First-principles data

Compound & Space group & System & Functional & Remark & Volume [Å³/atom] & measured \\
\hline
InTe & Fm-3m & +2.4% uniaxial strain along [111] & DFT-LDA & - & 29 & unstrained InTe (Fm-3m): volume = 29.22 Å³/atom (diffraction) \\
alpha-Sr$_2$VO$_4$ & I4/mmm & - & DFT (PBEsol) & - & 13 & volume = 13.22 Å³/atom (diffraction) \\
PbMg$_2$ZnTe$_4$ & Pmm2 & - & r2SCAN meta-GGA & - & 35 & - \\
ZrMo$_3$S$_8$ & Imm2 & -2% isotropic strain within the (010) plane & GFN1-xTB (tight binding) & doubtful: it relaxed to a cell whose proportions differ from the given one's by over 8% & 18 & - \\
KMn$_2$S$_2$ & I4/mmm & - & DFT (PBEsol) & - & 17 & - \\
RuPt$_3$Al$_4$ & P4/mmm & - & MACE-MPA-0 (machine-learned potential) & - & 14 & - \\
Ba2PtO2F2 & I4/mmm & -1.2% biaxial strain in the (110) plane & r2SCAN meta-GGA & - & 17 & - \\
RhTeBr & R3m & - & rVV10 & - & 26 & - \\